Task: estimate the r²SCAN result for a neutral missing O atom in anti-K2NiF4-type K4OBr2 (35-atom supercell).
Answer: calculated largest spacing between adjacent energy levels near the Fermi level 1.181 eV and calculated occupied-unoccupied gap 0.309 eV

Q: What does LDA give for a neutral missing Mg atom (site 1 of 2) in Mg2Cd3ZnSe6 in Cm (36-atom supercell)?
A: The calculated largest spacing between adjacent energy levels near the Fermi level is 1.040 eV and the calculated occupied-unoccupied gap is 0.000 eV.

Experiment gives ScCuO2 (R-3m) an optical gap of 3.88 eV (3-layer polytype, powder, UV-vis absorption spectra).
Q: What does DD-RSH-CAM give for 3R-ScCuO2?
A: The calculated largest spacing between adjacent energy levels near the Fermi level is 4.686 eV and the calculated occupied-unoccupied gap is 4.686 eV.

Q: What does HSE give for C substituting for N (site 5 of 6) in Zn3Al2Zr3N8 in Cm (1 in 16) (remark: doubtful)?
A: The calculated largest spacing between adjacent energy levels near the Fermi level is 1.184 eV and the calculated occupied-unoccupied gap is 0.000 eV.

Q: What does TASK give for Al7P6Sb in R3?
A: The calculated largest spacing between adjacent energy levels near the Fermi level is 2.275 eV and the calculated occupied-unoccupied gap is 2.275 eV.

In the lab, Ga2AlN3 (alloy, P63mc) shows a band gap of 4.09 eV (film, photoluminescence peak).
Task: estimate the HSE result for C on the N site (site 2 of 3) in Ga2AlN3 in Cc (1 in every 24 substituted).
Answer: calculated largest spacing between adjacent energy levels near the Fermi level 2.269 eV, calculated occupied-unoccupied gap 1.109 eV, total spin moment ms of the cell 1 Bohr magnetons and max. atomic spin moment ms 0.444 Bohr magnetons

Q: What does GGA-PBEsol give for Mn on the Zn site (site 1 of 2) in MgCd3Zn2O6 in Cm (1 in every 4 substituted) (remark: doubtful: the moment doesn't fit the electron count, so bands are partly filled on this k-mesh)?
A: The calculated largest spacing between adjacent energy levels near the Fermi level is 0.219 eV and the calculated occupied-unoccupied gap is 0.000 eV.

Q: What does HSE give for Sc3InN4 in I4/mmm?
A: The calculated largest spacing between adjacent energy levels near the Fermi level is 1.619 eV and the calculated occupied-unoccupied gap is 1.619 eV.

Task: estimate the evGW0@r2SCAN result for a neutral missing F atom in Li4HF3 in Pm-3m (32-atom supercell) (remark: doubtful).
Answer: calculated largest spacing between adjacent energy levels near the Fermi level 4.169 eV

Task: estimate the r²SCAN result for Ir on the Si site in ilmenite-type zinc metasilicate (1 in every 8 substituted) (remark: doubtful: the run may have ended in a false, metastable or unconverged electronic or spin state).
Answer: calculated largest spacing between adjacent energy levels near the Fermi level 2.651 eV and calculated occupied-unoccupied gap 0.000 eV

Task: estimate the DD-r2SCANH result for Ga on the Pb site in TiPdPb in F-43m (1 in every 8 substituted) (remark: doubtful).
Answer: calculated largest spacing between adjacent energy levels near the Fermi level 0.468 eV, total spin moment ms of the cell 0.250 Bohr magnetons and max. atomic spin moment ms 0.072 Bohr magnetons

Q: What does LC-ωPBE give for SnGe10Si in P3m1?
A: The calculated largest spacing between adjacent energy levels near the Fermi level is 4.303 eV and the calculated occupied-unoccupied gap is 4.303 eV.

Q: What does GW (G0W0@r2SCAN) give for ordered AlP0.75As0.25 in Amm2?
A: The calculated largest spacing between adjacent energy levels near the Fermi level is 2.189 eV and the calculated occupied-unoccupied gap is 2.189 eV.

Task: estimate the HSE result for a neutral Cu antisite on the Sc site (6-fold site) in CsSc3Cu2Te6 in C2/m (36-atom supercell).
Answer: calculated largest spacing between adjacent energy levels near the Fermi level 0.885 eV and calculated occupied-unoccupied gap 0.000 eV

Experimentally, undoped Mo3Se4 (Chevrel phase, R-3) has a band gap of 0 eV (a metal, no gap).
Q: What does LDA give for Te on the Se site (3-fold site) in Mo3Se4 in R-3 (12.5% Te substitution)?
A: The calculated largest spacing between adjacent energy levels near the Fermi level is 0.558 eV and the calculated occupied-unoccupied gap is 0.000 eV.

In experiments on undoped SiO2 (amorphous, fused silica), the band gap is 9.0 eV (298 K).
Task: estimate the r²SCAN result for Pt on the Si site in α-cristobalite silicon(IV) oxide (1 in every 8 substituted).
Answer: calculated largest spacing between adjacent energy levels near the Fermi level 3.015 eV and calculated occupied-unoccupied gap 0.452 eV

When undoped Si (4-layer polytype, P63/mmc) is measured, the band gap is 1.2 eV (optical transmission).
Q: What does HSE give for substitutional Te in 2H-elemental silicon (1 in every 72 substituted)?
A: The calculated largest spacing between adjacent energy levels near the Fermi level is 0.609 eV.

Q: What does PBEsol+SOC give for Zr substituting for Ba in BaNiO3 in P63mc (1 in 6)?
A: The calculated largest spacing between adjacent energy levels near the Fermi level is 0.413 eV and the calculated occupied-unoccupied gap is 0.049 eV.

Q: What does GGA-PBEsol give for Na on the K site in KInP in C2/m (1 in every 12 substituted)?
A: The calculated largest spacing between adjacent energy levels near the Fermi level is 0.616 eV and the calculated occupied-unoccupied gap is 0.616 eV.

In experiments on undoped CdSnP2 (chalcopyrite, I-42d), the band gap is 1.17 eV (direct, lowest interband transition A).
Q: What does HSEsol+SOC give for Ti substituting for Sn in chalcopyrite CdSnP2 in I-42d (1 in 8)?
A: The calculated largest spacing between adjacent energy levels near the Fermi level is 1.478 eV and the calculated occupied-unoccupied gap is 1.478 eV.

Task: estimate the SOGGA11-X result for Cd substituting for Ga (site 2 of 2) in GaSH in P1 (1 in 8) (remark: doubtful).
Answer: calculated largest spacing between adjacent energy levels near the Fermi level 2.114 eV

Q: What does r2SCANh give for Ge on the Pb site (next to 3 S and 3 Te) in Pb7S2Te5 in P-1 (1 in every 14 substituted) (remark: doubtful: the cells may differ in a second way, such as a distortion that only some of them made, so their differences needn't come from the stated change)?
A: The calculated largest spacing between adjacent energy levels near the Fermi level is 1.406 eV and the calculated occupied-unoccupied gap is 1.406 eV.

When Mg2GeO4 (spinel, Fd-3m) is measured, the optical gap is 5.1 eV (film, spectroscopic ellipsometry).
Task: estimate the PBE0 result for Te on the Mg site in Mg2GeO4 (magnesium orthogermanate) in Fd-3m (1 in every 16 substituted) (remark: doubtful).
Answer: calculated largest spacing between adjacent energy levels near the Fermi level 2.570 eV

Q: What does r2SCAN+rVV10 give for Ba on the La site in La3Fe5O12 in Ia-3d (1 in every 12 substituted)?
A: The calculated largest spacing between adjacent energy levels near the Fermi level is 0.835 eV and the calculated occupied-unoccupied gap is 0.000 eV.